Simulation summary

r²SCAN run on Ca2MnAl3 (P4332) finished: formation energy per atom = -0.28 eV per atom
r²SCAN run on TiTa2N2 (R-3m) finished: formation energy per atom = -1.34 eV per atom
r²SCAN+rVV10 run on LiYZrON2 (Imm2, no. 44) finished: cell volume per atom = 12.6 Å3/atom
r²SCAN+rVV10 run on cubic boron arsenide (F-43m, no. 216) finished: cell volume per atom = 13.6 Å3/atom; vs measured: volume = 13.63 Å³/atom (diffraction)
r²SCAN run on LiCoRuO4 (Imma) finished: formation energy per atom = -1.41 eV per atom
r²SCAN run on pentlandite-type Co9Se8 finished: calculated bandgap energy = 0.00 eV
r²SCAN run on In2AlO4 (P2/m) finished: net spin moment = 0.00 μB per atom
GGA-PBEsol run on Hf6Nb2Mn11 intermetallic (P-6m2, no. 187) finished: formation energy per atom = -0.20 eV per atom